First-principles data

When GaAlN2 [P3m1, No. 156] is calculated with GGA-PBE, the static dielectric constant is 10. We ran GGA-PBEsol on Cu2InAlO4 [P2/m, No. 10] (remark: doubtful) and found that its static dielectric constant is 9. We ran GGA-PBEsol on anti-Ruddlesden-Popper Ca4Sb2O (-0.8% biaxial strain in the (001) plane) (remark: doubtful) and found that its static dielectric constant is 35. We ran GGA-PBE on ScAgO2 [P63/mmc, No. 194] and found that its static dielectric constant is 14. Experimentally, C (diamond, Fd-3m) at ambient pressure has a static permittivity of 5.87 (300 K, type I, at 1 kHz). We ran GGA-PBEsol on cubic diamond (carbon) (at 6 GPa) and found that its static dielectric constant is 6. Measurements on unstrained Se (hexagonal (grey, metallic), P3121) find a static permittivity of 8.5 (at 3.3 cm wavelength). We ran PBE+D3(BJ) on trigonal selenium (-1% biaxial strain in the (11-20) plane) (remark: doubtful) and found that its static dielectric constant is 26. Experimentally, unstrained CsCl (Pm-3m) has a static permittivity of 7.2. We ran GGA-PBE on α-cesium chloride (+0.75% biaxial strain in the (110) plane) and found that its static dielectric constant is 10. We ran r²SCAN on cubic perovskite cesium magnesium fluoride and found that its static dielectric constant is 7. When LiNbO2 [P63/mmc] (+1% biaxial strain in the (11-20) plane, other dimensions held) is calculated with GGA-PBEsol, the static dielectric constant is 15. When CdHgI4 [C2/m, No. 12] is calculated with PBE+D3(BJ) (remark: doubtful), the static dielectric constant is 14. When In2GaAlP4 [Cm, No. 8] is calculated with r²SCAN, the static dielectric constant is 12. In experiments on SrTiO3 (Pm-3m) at ambient pressure, the static permittivity is 300 (microwave). We ran GGA-PBEsol on SrTiO3 (STO) [P4mm, No. 99] (at 6 GPa) (remark: doubtful) and found that its static dielectric constant is 302. We ran r²SCAN on Ga3AsP2O12 [C2, No. 5] (+0.8% biaxial strain in the (100) plane) and found that its static dielectric constant is 6. When half-Heusler LiMgAs (+1.5% uniaxial strain along [001]) is calculated with GGA-PBE, the static dielectric constant is 13. As measured, LaCl3 (P63/m) has a static permittivity of 9.56 (hexagonal, single crystal, along c, 82 K, IR reststrahlen reflection fit). We ran GGA-PBEsol on hexagonal lanthanum chloride and found that its static dielectric constant is 9. When ZnTe (zincblende, F-43m) is measured, the static permittivity is 10.4. When hexagonal zinc telluride [P63mc, No. 186] is calculated with GGA-PBE (remark: doubtful), the static dielectric constant is 12. When LiInS2 [P3m1] is calculated with GGA-PBEsol (remark: doubtful), the static dielectric constant is 10. Measurements on AgCl (Fm-3m) find a static permittivity of 11.2 (293 K, at 10 kHz). We ran GGA-PBE on B3 silver chloride (remark: doubtful) and found that its static dielectric constant is 7. We ran GGA-PBEsol on buetschliite (K2CaC2O6) (+4.5% uniaxial strain along [1-100], other dimensions held) and found that its static dielectric constant is 9. Experiment gives BaTiO3 (trigonal, R3m) at ambient pressure a static permittivity of 500 (173 to 203 K, approximate, below 1e8 Hz). We ran GGA-PBE on rhombohedral BTO (at 10 GPa) and found that its static dielectric constant is 102. We ran GGA-PBE on CdSnF6 [R-3] (+1.5% biaxial strain in the (0001) plane) and found that its static dielectric constant is 6. When AlBN2 [P-4m2] (+2% biaxial strain in the (110) plane) is calculated with GGA-PBEsol, the static dielectric constant is 11. When Mg2ZnO3 [P-3m1, No. 164] is calculated with r²SCAN, the static dielectric constant is 14. When SnSiO4 [P2, No. 3] is calculated with GGA-PBE, the static dielectric constant is 7.